| Formula | Space group | System | observed | Theory | Result |
|---|---|---|---|---|---|
| ZrTiCo₄ | F4̄3m | - | - | DFT (r2SCAN) | formation energy -0.22 eV per atom |
| MgNiH₃ | Pm3̄m | - | - | DFT (r2SCAN) | formation energy -0.19 eV per atom |
| Zn2Pt3O8 | P4332 | (110) surface | - | DFT (r2SCAN) | surface energy 1.02 J/m² |
| bunsenite (NiO) | - | - | - | r2SCAN (on a learned potential's structures, which DFT didn't relax again where its forces were small, with any size correction from that potential's own relaxations) | migration barrier for O by vacancies along the easiest path 2.98 eV |
| GdIn₁₇SnSe₈S₉ | P3m1 | - | - | r2SCAN+rVV10 | volume 31.2 Å³ per atom |
| Li₂BaAl₂O₂N₂ | P4/m | - | - | DFT (r2SCAN) | bulk modulus 105 GPa |
| CoNi | Pmma | - | CoNi (alloy, Fm-3m): saturation moment per atom = 1.235 μB (magnetic induction) | DFT (r2SCAN) | net magnetic moment 1.32 μB per atom |
| (001) Cs₂PdTe₂ surface | Immm | - | - | r2SCAN+rVV10 | surface energy 0.41 J/m² |
| (111̄) Li₂Te₂O₅ surface | P2₁ | - | - | DFT (r2SCAN) | surface energy 0.22 J/m² |
| ZrTaC2 | R-3m | - | - | DFT (LDA) | net magnetic moment 0.00 μB per atom |
| NaPd₈Se₄Br₈ | P4̄m2 | - | - | DFT (r2SCAN) | volume 26.1 Å³ per atom |
| Li₂SbAsO₆ | R3 | - | - | evGW0 from r2SCAN | least direct gap by evGW0 6.73 eV |